Simulation summary

Compound & Space group & System & Method & Calculated bandgap energy [eV] & experimental value \\
\hline
cubic Cd3Sc2Ge3O12 & Ia-3d & - & hybrid DFT (HSE06) & 4.18 & - \\
tetragonal Ba4Sb2O & I4mm & - & evGW0 & 1.65 & - \\
monoclinic Y4CdBr12 & C2/m & - & r2SCAN+rVV10 & 0.63 & - \\
monoclinic CsZrI2F5 & P2/m & - & hybrid DFT (HSE06) & 2.53 & - \\
rhombohedral BaTeO3 & R3m & - & hybrid DFT (HSE06) & 2.22 & BaTeO3 (P21/m): optical gap 3.8 eV (from a Tauc plot for direct transitions, at an unstated temperature, by diffuse reflectance, on a powder) \\
monoclinic Cs2SiTe4 & C2/m & - & G0W0 with spin-orbit coupling & 2.55 & - \\
orthorhombic Li2TiO3 & Imm2 & - & hybrid DFT (HSE06) & 4.22 & - \\
CsRb(N3)2 & P4/mcc & start: r²SCAN & GW (G0W0 from r2SCAN) & 7.41 & - \\